- Mg$_{4}$Mo$_{6}$O$_{15}$ (Fmm2): r2SCAN meta-GGA mean atomic volume 11.0 Å³/atom
- Fe$_{6}$Sb$_{6}$O$_{17}$ (P$\bar{4}$): r²SCAN+U mean atomic volume 14.5 Å³/atom
- Mo$_{3}$Co$_{2}$Si$_{3}$ (P6$_{3}$/mcm): r2SCAN meta-GGA lowest energy change on exchanging the positions of two dissimilar atoms 0.95 eV
- HfTa$_{3}$PbB$_{4}$ (Immm): r2SCAN meta-GGA ρ$_{calc}$ 13.16 g/cm3, E$_{compound}$ − E$_{competing}$ phases 48 meV per atom, atomisation energy per atom 7.17 eV per atom, D(E$_{F}$) 0.22 per eV per atom
- ordered BeSiSb$_{0.25}$As$_{1.75}$ (P1), $\mathrm{H_{i}}$: the study of a defect (r²SCAN, against HSE06's band edges) mid-gap defect formation energy in the most favourable chemical-potential limit 1.71 eV
- Rb3Pd9Ge4Si2 (Imma): r2SCAN meta-GGA enthalpy of formation -0.46 eV per atom
- K$_{2}$CaSnO$_{4}$ (C2/m): HSE06 hybrid DFT mean atomic volume 14.8 Å³/atom
- PbV$_{2}$O$_{7}$ (Pa$\bar{3}$): r²SCAN+U ρ$_{calc}$ 3.88 g/cm3, E$_{compound}$ − E$_{competing}$ phases 60 meV per atom
- CsTa2Se4 (Pmm2): r2SCAN meta-GGA E$_{surf}$ for the lowest-energy termination of the most easily formed face 0.19 J m-2, work function of the most stable termination of the lowest-energy surface 2.48 eV
- FeNiIn (F$\bar{4}$3m): r2SCAN meta-GGA mean atomic volume 16.3 Å³/atom
- NaY$_{7}$Ag$_{2}$Si$_{6}$As$_{4}$ (R3m), $\mathrm{V_{Y}}$[0], yttrium chemical potential at its upper limit: r2SCAN meta-GGA defect formation energy 4.62 eV
- Cd4ZnTe5 (R3m): HSE06+D3 calculated band-gap energy 1.68 eV [measured: Cd4ZnTe5 (alloy, F-43m): band gap = 1.57 eV (300 K, optical transmission cut-on)]
- beta-domeykite (Cu$_{3}$As) (P6$_{3}$cm): r2SCAN meta-GGA ρ$_{calc}$ 8.27 g/cm3, E$_{compound}$ − E$_{competing}$ phases 70 meV per atom, atomisation energy per atom 3.57 eV per atom, D(E$_{F}$) 0.20 per eV per atom [measured: Cu3As (domeykite, I-43d): density = 7.95 g/cm³ (calculated from cell, X-ray)]
- AgAlGe$_{2}$S$_{4}$ (P2$_{1}$/c): HSE06 hybrid DFT calculated band-gap energy 2.57 eV
- Y10HfN12 (I4mm): r2SCAN meta-GGA ρ$_{calc}$ 6.32 g/cm3, E$_{compound}$ − E$_{competing}$ phases 70 meV per atom, atomisation energy per atom 6.39 eV per atom, D(E$_{F}$) 0.08 per eV per atom
- Pd$_{5}$B$_{2}$ (C2/c), (100) face: RPBE RPBE-calculated oxygen adsorption energy ΔE_O* -0.31 eV, RPBE adsorption energy of CO -1.06 eV, E$_{ads}$(O) − E$_{ads}$(CO) (RPBE) 0.75 eV
- YCuMg$_{3}$S$_{5}$ (Pnnm): r2SCAN meta-GGA mean atomic volume 18.2 Å³/atom
- ZnHPTeO$_{6}$ (P2$_{1}$): vdW-DF-cx ρ$_{calc}$ 4.56 g/cm3, E$_{compound}$ − E$_{competing}$ phases 35 meV per atom
- Pt$_{6}$AlPb (I4/mmm): r2SCAN meta-GGA mean atomic volume 17.6 Å³/atom
- Hf$_{3}$Zr$_{9}$O$_{23}$ (P1), (011) face: r2SCAN meta-GGA surface energy γ 1.29 J m-2
- TcP (Pnma), (101) face: r2SCAN meta-GGA surface energy γ 1.53 J m-2
- CsNi$_{4}$Sc$_{16}$Ge$_{4}$Te$_{16}$ (P$\bar{6}$m2): r²SCAN+rVV10 Wulff-averaged surface energy 0.34 J m-2, surface area fraction of the dominant form on the equilibrium crystal shape 75 %, flatness of the equilibrium crystal habit 5.18, equilibrium crystal shape (ECS) elongation 1, sphericity Ψ of the equilibrium particle shape 0.59, nanoparticle formation energy (size 5 nm) -1.135 eV per atom
- Ni-diopside (CaNiSi$_{2}$O$_{6}$): r²SCAN+U, with faces that a learned potential relaxed and DFT didn't E$_{f}$ (5 nm NP, from slabs relaxed by MLIP, not DFT) -2.770 eV per atom
- ScTi$_{2}$N$_{2}$ (Immm): r2SCAN meta-GGA enthalpy of formation -1.70 eV per atom
- Tm$_{3}$YS$_{6}$ (R3): r2SCAN meta-GGA enthalpy of formation -2.39 eV per atom
- La$_{5}$RhTe$_{4}$ (P6$_{3}$/mmc): r²SCAN+rVV10 ρ$_{calc}$ 6.73 g/cm3, E$_{compound}$ − E$_{competing}$ phases 99 meV per atom, atomisation energy per atom 5.23 eV per atom, D(E$_{F}$) 0.56 per eV per atom
- MgSi$_{2}$B$_{12}$ (Pbam): HSEsol enthalpy of formation -0.10 eV per atom
- ZnSeO$_{3}$ (Pnma): r2SCAN meta-GGA hole self-trapping energy 0.48 eV, ε$_{STH}$ − ε$_{VBM}$ 1.38 eV
- Ba$_{2}$GaNbO$_{6}$ (P$\bar{3}$m1): r2SCAN meta-GGA net spin moment 0.00 μB per atom
- zinc-blende CdSe (F$\bar{4}$3m): a fit to the RPA's screening (on r²SCAN's bands) inverse range of the dielectric screening 1.16 Å⁻¹
- Ti$_{10}$O$_{19}$ (C2/m), (20$\bar{1}$) face: r2SCAN meta-GGA work function 4.25 eV
- Mg12Zn7Al2 (Cmmm), (112) surface: r2SCAN meta-GGA surface energy γ 0.84 J m-2